{"formula": "Pt5Al3", "sg": "Pbam", "xc": "r2SCAN+SOC", "near-Fermi-level density of states (DOS, window half-width ≈ 0.4 eV) [states/eV per atom]": 0.280}
{"formula": "NbPd9Au2", "sg": "I4/mmm", "xc": "GGA-PBEsol", "near-Fermi-level density of states (DOS, window half-width ≈ 0.4 eV) [states/eV per atom]": 0.916}
{"formula": "Mo2WPt6Cu3", "sg": "Cmmm", "case": "+2% equibiaxial strain in (001), other strain components zero", "xc": "r²SCAN", "near-Fermi-level density of states (DOS, window half-width ≈ 0.4 eV) [states/eV per atom]": 0.555, "energy relative to the unstrained structure [meV atom⁻¹]": 18.37, "average in-plane normal stress (+ tensile, − compressive) [GPa]": 9.566}
{"formula": "InSb4Se7", "sg": "P-3m1", "case": "on the lattice of InSb4Te7", "xc": "vdW-DF2", "near-Fermi-level density of states (DOS, window half-width ≈ 0.4 eV) [states/eV per atom]": 0.275}
{"formula": "Ga3Sc5N7P", "sg": "P3m1", "case": "with the lattice vectors of Ga3Al5N7P", "xc": "SG4", "near-Fermi-level density of states (DOS, window half-width ≈ 0.4 eV) [states/eV per atom]": 0.247}
{"formula": "LiMnAs", "sg": "P4/nmm", "case": "-1% biaxial strain in the (100) plane", "xc": "GGA-PBEsol", "near-Fermi-level density of states (DOS, window half-width ≈ 0.4 eV) [states/eV per atom]": 0.259, "maximum atom-resolved spin moment [Bohr magnetons]": 3.402, "energy relative to the unstrained structure [meV atom⁻¹]": 1.332, "average in-plane normal stress (+ tensile, − compressive) [GPa]": -1.156, "measured": "unstrained LiMnAs (tetragonal, antiferromagnetic, P4/nmm): ordered moment = 3.72 μB (for Mn, 1.6 K, neutron powder diffraction)"}
{"formula": "Mn4FeRu3Ni4Al4", "sg": "P-43m", "case": "on the lattice of Mn4FeRu3Ni4Ga4", "xc": "AM05", "near-Fermi-level density of states (DOS, window half-width ≈ 0.4 eV) [states/eV per atom]": 0.757, "spin polarisation near the Fermi level [%]": 52.30, "maximum atom-resolved spin moment [Bohr magnetons]": 3.005}
{"formula": "Mn3P", "sg": "I-4", "case": "uniaxial strain ∥ [001]: +1.6%, transverse dimensions constant", "xc": "GGA-PBEsol", "remark": "doubtful", "near-Fermi-level density of states (DOS, window half-width ≈ 0.4 eV) [states/eV per atom]": 1.171, "spin polarisation near the Fermi level [%]": -3.53, "maximum atom-resolved spin moment [Bohr magnetons]": 0.828, "energy relative to the unstrained structure [meV atom⁻¹]": 3.612, "uniaxial stress (+ tensile, − compressive) [GPa]": 6.296}
{"formula": "AlGa3Sn4S4", "sg": "Pm", "xc": "r2SCAN+rVV10", "remark": "doubtful: the cell's symmetry or starting geometry may have kept it from a lower structure", "near-Fermi-level density of states (DOS, window half-width ≈ 0.4 eV) [states/eV per atom]": 0.279}
{"formula": "Fe11Si5", "sg": "Pm-3m", "xc": "r²SCAN", "near-Fermi-level density of states (DOS, window half-width ≈ 0.4 eV) [states/eV per atom]": 0.722, "spin polarisation near the Fermi level [%]": -10.20, "Hill-averaged shear modulus G_H [GPa]": 98.69, "polycrystalline Young's modulus (Hill) [GPa]": 209.6, "c11 [GPa]": 149.0, "c12 [GPa]": 45.20}
{"formula": "BaSrGa2", "sg": "P21/m", "xc": "GGA-PBEsol", "near-Fermi-level density of states (DOS, window half-width ≈ 0.4 eV) [states/eV per atom]": 0.768}
{"formula": "TaW3S7Te", "sg": "P3m1", "case": "+3% uniaxial strain along [11-20]", "xc": "LDA", "near-Fermi-level density of states (DOS, window half-width ≈ 0.4 eV) [states/eV per atom]": 0.202}
{"formula": "PtNi5Si6", "sg": "Pmm2", "xc": "HSE", "near-Fermi-level density of states (DOS, window half-width ≈ 0.4 eV) [states/eV per atom]": 0.208}
{"formula": "Ag2CuSnTe4", "sg": "Fmm2", "xc": "GGA-PBEsol", "near-Fermi-level density of states (DOS, window half-width ≈ 0.4 eV) [states/eV per atom]": 0.422}
{"formula": "Pb3Zn3S2Te4", "sg": "P4mm", "xc": "WC", "near-Fermi-level density of states (DOS, window half-width ≈ 0.4 eV) [states/eV per atom]": 0.325}
{"formula": "ordered Ta0.5Nb0.5Pt2", "sg": "P-3m1", "xc": "HSE", "near-Fermi-level density of states (DOS, window half-width ≈ 0.4 eV) [states/eV per atom]": 0.829}
{"formula": "HoPo", "sg": "I4/mmm", "case": "+1% biaxial strain in the (001) plane", "xc": "MS-PBEl", "near-Fermi-level density of states (DOS, window half-width ≈ 0.4 eV) [states/eV per atom]": 1.035, "maximum atom-resolved spin moment [Bohr magnetons]": 3.407}
{"formula": "W2Cu5Pt7Au2", "sg": "I-42m", "xc": "GGA-PBEsol", "near-Fermi-level density of states (DOS, window half-width ≈ 0.4 eV) [states/eV per atom]": 0.641}
{"formula": "Sn3Ge2Si7", "sg": "Cm", "case": "ε_[001] = +2.4%, uniaxial", "xc": "MS-B86bl", "near-Fermi-level density of states (DOS, window half-width ≈ 0.4 eV) [states/eV per atom]": 0.105}
{"formula": "Ni2GaSnAl", "sg": "Cm", "xc": "HISS", "near-Fermi-level density of states (DOS, window half-width ≈ 0.4 eV) [states/eV per atom]": 0.170}
{"formula": "Mn3Cr5Fe3Si5", "sg": "R3m", "case": "+1.5% (0001) biaxial strain", "xc": "r2SCAN+rVV10", "remark": "doubtful: the cells may be in different spin or electronic states, so their differences needn't come from the stated change", "near-Fermi-level density of states (DOS, window half-width ≈ 0.4 eV) [states/eV per atom]": 0.606}
{"formula": "Y3As2Bi", "sg": "P-3m1", "xc": "HSE", "near-Fermi-level density of states (DOS, window half-width ≈ 0.4 eV) [states/eV per atom]": 0.122}
{"formula": "FePt2", "sg": "I41/amd", "case": "FM state", "xc": "rMS-RPBEl", "near-Fermi-level density of states (DOS, window half-width ≈ 0.4 eV) [states/eV per atom]": 0.713, "spin polarisation near the Fermi level [%]": -29.61, "maximum atom-resolved spin moment [Bohr magnetons]": 3.287}
{"formula": "CoPtIr2Ge2Si6", "sg": "Pm", "xc": "HISS+SOC", "near-Fermi-level density of states (DOS, window half-width ≈ 0.4 eV) [states/eV per atom]": 0.215}
{"formula": "Ga2Al4N3As3", "sg": "Cm", "case": "-1% uniaxial strain along [010]", "xc": "GGA-PBEsol", "near-Fermi-level density of states (DOS, window half-width ≈ 0.4 eV) [states/eV per atom]": 0.128, "energy relative to the unstrained structure [meV atom⁻¹]": 0.735, "uniaxial stress (+ tensile, − compressive) [GPa]": -1.226}
{"formula": "Co6AlGaSi4", "sg": "P6/mmm", "xc": "r²SCAN", "near-Fermi-level density of states (DOS, window half-width ≈ 0.4 eV) [states/eV per atom]": 0.589, "maximum atom-resolved spin moment [Bohr magnetons]": 0.505}
{"formula": "Pt3Rh2Al", "sg": "Cmmm", "case": "on the lattice of Pt3Cu2Al", "xc": "HSE", "near-Fermi-level density of states (DOS, window half-width ≈ 0.4 eV) [states/eV per atom]": 0.798}
{"formula": "W6Cu7", "sg": "R-3m", "case": "uniaxial strain ∥ [1-100]: +3%, transverse dimensions constant", "xc": "r²SCAN", "near-Fermi-level density of states (DOS, window half-width ≈ 0.4 eV) [states/eV per atom]": 0.653, "energy relative to the unstrained structure [meV atom⁻¹]": 11.95, "uniaxial stress (+ tensile, − compressive) [GPa]": 9.735}
{"formula": "Mo3VS8", "sg": "P-6m2", "xc": "LDA", "near-Fermi-level density of states (DOS, window half-width ≈ 0.4 eV) [states/eV per atom]": 0.231, "maximum atom-resolved spin moment [Bohr magnetons]": 0.009}
{"formula": "Cu4NiSi2S7", "sg": "C2", "case": "at 3 GPa", "xc": "GGA-PBEsol", "near-Fermi-level density of states (DOS, window half-width ≈ 0.4 eV) [states/eV per atom]": 0.447, "spin polarisation near the Fermi level [%]": -14.14, "maximum atom-resolved spin moment [Bohr magnetons]": 0.585}
{"formula": "Rh5NiAl6", "sg": "Cmmm", "xc": "WC", "near-Fermi-level density of states (DOS, window half-width ≈ 0.4 eV) [states/eV per atom]": 0.404}
{"formula": "Fe5Ni4Si3", "sg": "Imm2", "case": "Imm2 ordering, 83% unlike pairs", "xc": "HSE", "near-Fermi-level density of states (DOS, window half-width ≈ 0.4 eV) [states/eV per atom]": 0.284, "spin polarisation near the Fermi level [%]": -9.66, "maximum atom-resolved spin moment [Bohr magnetons]": 2.726}